Computed values

r²SCAN gives GdCo4B (P6/mmm) a modulus of rigidity of 74 GPa and a Young's modulus E of 192 GPa.
HSE gives Ba6AgO2 (C2/c) a crystallographic density Dx of 3.77 g/cc and a formation energy with respect to competing phases of 57 meV per atom.
HSE predicts that Sc2YN3 (No. 164) has a magnetic moment of 0.00 Bohr magnetons per atom.
r²SCAN predicts that Al4GaAgS8 (No. 216) has a magnetic moment of 0.00 Bohr magnetons per atom.
r²SCAN predicts that the (010) surface of In2Mg3S6 (No. 12) has a surface formation energy of 0.50 J m⁻².
r²SCANh predicts that NbNaO3 (No. 161) has a static relative permittivity of 36.7. When NbNaO3 (perovskite, Pbcm) is measured, the static permittivity is 350.
r²SCAN predicts that Sc4GeTe3 (No. 13) has an α²F-weighted log-average phonon energy from r2SCAN of 16.9 meV and a r2SCAN product λ⟨ω²⟩ of EPC constant and mean square phonon frequency of 89 meV².
r²SCAN gives Ti2AsTe2 (R-3m) an atomic volume of 23.9 Å^3/atom.
r²SCAN predicts that the (21-34) surface of GaSc3O6 (No. 148) has a surface formation energy of 1.44 J m⁻².
r²SCAN predicts that the (001) surface of KAsO3 (P-1) has a surface formation energy of 0.14 J m⁻².
Boltzmann equation in r²SCAN+U predicts that VSr2Cl6 (No. 14) has an off-diagonal share of the phonon thermal conductivity at 300 K in an r2SCAN+U BTE calculation of 21.34 % and a mean fractional linewidth ⟨Γ/ω⟩ at T = 300 K from the r2SCAN+U phonon Boltzmann equation of 4.03 %.
r²SCAN predicts that the (211) surface of bcc Fe (Im-3m) has a surface formation energy of 2.58 J m⁻². As measured, Fe (Im-3m) has a mean surface energy of 2.475 J/m² (extrapolated to 0 K, from the liquid's surface tension).
r²SCAN gives Sc5N4 (C2/m) a calculated VBM–CBM gap of 0.00 eV.
r²SCAN predicts that the (010) surface of Hf2ZrO (Cc) has a vacuum work function of 3.67 eV.
TASK gives SnGaCuSe4 (No. 82) a calculated VBM–CBM gap of 1.16 eV. Experiment gives SnGaCuSe4 (tetragonal) a band gap of 1.42 eV.
r²SCAN predicts that ordered Ge0.5Si0.5O2 (No. 20) has a calculated VBM–CBM gap of 5.20 eV.
r²SCAN+U gives WMnMg2O6 (No. 146) a magnetic moment of 0.00 Bohr magnetons per atom.
r²SCAN gives La2Cu7Ga3 (P2/m) an E_form of -0.34 eV per atom.
r²SCAN gives GaInZn2O5 (No. 194) a κL along a at 300 K (BTE, r2SCAN) of 27.32 W/(m K), a phonon thermal conductivity along b at 300 K from r²SCAN Boltzmann transport calculations of 27.32 W/(m K), a lattice contribution to the c-axis thermal conductivity at 300 K from Boltzmann transport theory at the r2SCAN level of 15.11 W/(m K), a Λ at κ_cum/κL = 0.5 (r2SCAN phonon BTE, 300 K) of 115.9 nm, a directionally averaged lattice thermal conductivity κl at 300 K for a monoisotopic composition (Peierls–Boltzmann equation, r2SCAN) of 24.09 W/(m K) and a r2SCAN BTE 4ph share of heat-carrying phonon scattering at T = 300 K of 7.0 %.
HSEsol predicts that inverse perovskite Sr3GeO (No. 62) has a calculated smallest direct gap of 0.62 eV, a crystallographic density Dx of 4.68 g/cc and a formation energy with respect to competing phases of -21 meV per atom.
the Bethe-Salpeter equation for an X-ray absorption spectrum (on r²SCAN's bands) predicts that AuLiS (No. 70) has a BSE-calculated cross-section σ at the first peak of the sulfur K-edge NEXAFS spectrum of 0.28 Mb.
HSE predicts that Tl6ZnCl8 (Fm-3m) has a calculated smallest direct gap of 3.58 eV, a calculated energy gap including spin-orbit interaction of 3.37 eV, a crystallographic density Dx of 5.02 g/cc and a formation energy with respect to competing phases of 41 meV per atom.
r²SCAN+rVV10 gives HgY4Te3 (No. 166) a K0 of 65 GPa.
HSE06 with spin-orbit coupling where it matters, averaged at 300 K, over all directions predicts that chalcopyrite MgSnAs2 (I-42d) has a direction-averaged hole mass from HSE06 of 0.49 mₑ.